1. MgLu3O [Pm-3m], +3% biaxial strain in the (111) plane: HISS calculated energy band gap 0.00 eV
2. MgSc3Cu2 [P4/mmm]: hybrid DFT (HSE06) calculated energy band gap 0.00 eV
3. RhAl3 [Pmmn]: hybrid DFT (HSE06) calculated energy band gap 0.00 eV
4. PbGeSi6 [Cm]: HISS calculated energy band gap 0.71 eV
5. alpha-Ti [P63/mmc], +1.8% shear strain between [0001] and [11-20]: hybrid DFT (HSE06) calculated energy band gap 0.00 eV [lab value: unstrained Ti (P63/mmc): band gap = 0 eV (a metal, no gap)]
6. Hg4SeTe3 [R3m]: hybrid DFT (HSE06) calculated energy band gap 0.00 eV
7. Mo2Ru2CN [Imm2]: DFT (r2SCAN) calculated energy band gap 0.00 eV
8. wurtzite aluminum antimonide [P6_3mc]: hybrid DFT (HSE06) calculated energy band gap 1.61 eV [lab value: AlSb (phase not stated): band gap = 1.6 eV (indirect, conduction minimum at X)]
9. Ta2VPt [P4/mmm]: hybrid DFT (HSE06) calculated energy band gap 0.00 eV
10. Cs2GeF2Cl4 [I4/mmm], +2% biaxial strain in the (001) plane: DD-PBE0 calculated energy band gap 6.95 eV
11. CsK3H4 [I4/mmm], +2.4% biaxial strain in the (001) plane: HISS calculated energy band gap 4.01 eV
12. MgCd2ZnSO3 [Pm], +1.6% uniaxial strain along [010]: HSE12s calculated energy band gap 2.01 eV
13. MgCdS2 [P-4m2]: hybrid DFT (HSE06) calculated energy band gap 3.17 eV
14. ZrTa2W3 [P4/mmm]: rev-vdW-DF2 calculated energy band gap 0.00 eV
15. Rb2LiBiCl6 [Fm-3m]: hybrid DFT (HSE06) calculated energy band gap 4.58 eV
16. Be2CdZn2S5 [R3m], at 16 GPa: DFT (PBEsol) calculated energy band gap 1.77 eV